Computed values

monoclinic Ag2BiGaSe4 (space group No. 12) was studied in r²SCAN, where its cell volume per atom equals 22.5 Å3/atom.
Within GGA-PBEsol, Pd2AuTe6 (space group P-31m) (-2.4% biaxial strain in the (0001) plane) is found to have a cell volume per atom of 23.9 Å3/atom.
Sc7Fe2Te2 (space group Imm2) was studied in GGA-PBEsol, where its cell volume per atom equals 20.4 Å3/atom.
rhombohedral InAl4P4Sb (space group No. 160) (+3% (0001) biaxial strain) was studied in PET-OMAD-S (machine-learned potential), where its cell volume per atom equals 23.9 Å3/atom.
Experiment gives unstrained FeGe (P213) a volume of 12.89 Å³/atom (diffraction). hexagonal FeGe (space group P6/mmm) (+1.6% uniaxial strain along [11-20]) was studied in MACE-MPA-0 (machine-learned potential), where its cell volume per atom equals 14.3 Å3/atom.
rhombohedral In4GaPSb4 (space group No. 160) was studied in r²SCAN, where its cell volume per atom equals 32.2 Å3/atom.
Within rev-vdW-DF2, rhombohedral Pd3SeS5 (space group No. 146) is found to have a cell volume per atom of 17.6 Å3/atom.
Within HSE, rhombohedral GdTlSe2 (space group No. 166) is found to have a cell volume per atom of 29.8 Å3/atom.